First-principles data

| crystal | space group | case | functional | remark | result | experiment |
|---|---|---|---|---|---|---|
| Cs4Bi3Cl3 | Cm, No. 8 | - | r2SCAN | - | average volume per atom 49.6 A^3/atom | - |
| SnZn2O3 | Cm, No. 8 | - | LDA | - | E_form -1.60 eV per atom | - |
| SnI2 | R-3m | - | rVV10 | - | bulk modulus K 17 GPa | - |
| Sn2Ge5Si | R3m, No. 160 | neutral germanium vacancy (V_Ge) (site 1 of 5), 32-atom supercell, referenced to the pure elements | PBEsol | - | formation energy E_f -0.06 eV | - |
| half-Heusler ZrPdSn(1 1 0) surface | - | 6.7 Å thick film | PBE | - | computed E_gap 0.00 eV | - |
| HfVGe | I4/mmm | (001) surface, 7.2 Å film | LDA | doubtful: it includes the strain energy of another functional's geometry | surface energy γ 1.94 J m⁻² | - |
| CoCu2 | - | (001) film, about 11 Å thick, with Ag for the outermost Cu | BLYP | - | near-Fermi-level density of states (DOS, window half-width ≈ 0.2 eV) 0.842 states/eV per atom; spin polarisation near the Fermi level -62.69 %; largest atomic spin magnetic moment 1.603 μB | - |
| MgMn6SnGe5 | P-6m2, No. 187 | - | PBEsol | - | average volume per atom 14.2 A^3/atom | - |
| CaMg2Bi2 | - | (11-20) film, about 10 Å thick, with As for the outermost Bi | HSE06 | - | ionization energy 4.16 eV | - |
| TiMo2Si6 | C222, No. 21 | - | PBE | - | cell parameter a 4.703 Å; b 8.096 Å; unit cell dimension c 6.492 Å | - |
| Ga4PAs2Sb | Cm, No. 8 | - | PET-OMat-S (machine-learned potential) | - | Debye temperature derived from elastic moduli 310.6 K | - |
| Hg4SnGeSe8 | C2, No. 5 | neutral mercury on the selenium site (Hg_Se) (site 2 of 4), 28-atom supercell, referenced to the pure elements | PBE | - | formation energy E_f 1.10 eV | - |
| ZrSe3 | P21/m | sheet, 1 layer | optB86b-vdW | - | computed E_g^dir 0.502 eV | - |
| AgCuO(1 0 0) surface | P4_322, No. 95 | 8.8 Å thick film | PBEsol | - | vacuum work function 5.45 eV | - |
| ZrPtSi2 | Pmn2_1, No. 31 | zinc substituting for platinum (Zn_Pt), 1 out of 8 | r2SCAN | - | near-Fermi-level density of states (DOS, window half-width ≈ 0.4 eV) 0.322 states/eV per atom | - |
| Cd2SSe | Pmc21 | - | HSE06@PBE | - | computed E_g^dir 1.744 eV | - |
| L10 AgPd | P4/mmm | - | PBE | - | density 10.82 g/cm^3; average nearest-neighbour interatomic distance 2.838 Å; average bond length from Ag to its 12 closest atoms 2.855 Å; average bond length from Pd to its 12 closest atoms 2.855 Å | - |
| SnGeSTe(0 1 0) surface | Cm, No. 8 | 6.3 Å thick film | HSE06@PBE | - | computed E_g^dir 1.322 eV | - |
| FePd | P63/mmc | - | PBE | - | magnetic moment per atom 1.62 Bohr magnetons per atom | Fe0.5Pd0.5 (alloy, Fm-3m): saturation moment per atom 1.604 μB |
| Fe2PtNi | Pmmm | (110) surface, 6.3 Å film | PBEsol | - | vacuum work function 5.11 eV | - |
| NbW3Ti2C6 | C2/m | (010) surface, 13.8 Å film | PBE | - | vacuum work function 4.28 eV | - |
| Al5PAs4 | R3m, No. 160 | sulfur substituting for phosphorus (S_P), 1 out of 4 | LAK | doubtful: the moment doesn't fit the electron count, so bands are partly filled on this k-mesh | net spin magnetisation per cell 0.588 μB; largest atomic spin magnetic moment 0.032 μB | - |
| Al2AsBi | P3m1, No. 156 | - | PBE+D3 | doubtful: it includes the strain energy of another functional's geometry | E_form -0.11 eV per atom | - |
| ZnFe2HfO6 | R3 | - | r2SCAN+rVV10 | - | largest atomic spin magnetic moment 3.796 μB | - |